Compound, Space group, System, Method, Remark, Result, experiment
stannite-type SnZnCu2S4, -, +2.25% uniaxial strain along [100], PET-OMat-S (machine-learned potential), without LO-TO splitting, highest zone-center phonon frequency 324 cm⁻¹, "unstrained SnZnCu2S4 (I-4): highest zone-centre phonon 352 cm⁻¹ (single crystal, polarised Raman scattering)"
AlMg2Hg3Y3La3, "Imm2, no. 44", -, r²SCAN+SOC, -, formation energy -0.43 eV per atom, -
GaAuNi2, "P4/mmm, no. 123", -, PBEsol, without LO-TO splitting, highest zone-center phonon frequency 243 cm⁻¹, -
Ir3CoSb4S4, "R3, no. 146", -, HSE06, -, density 9.675 g/cm³; mean distance to the nearest neighbour 2.426 Å; lattice constant a 8.465 Å; lattice constant c 10.38 Å; mean distance from the S site to its 4 nearest neighbours 2.440 Å, -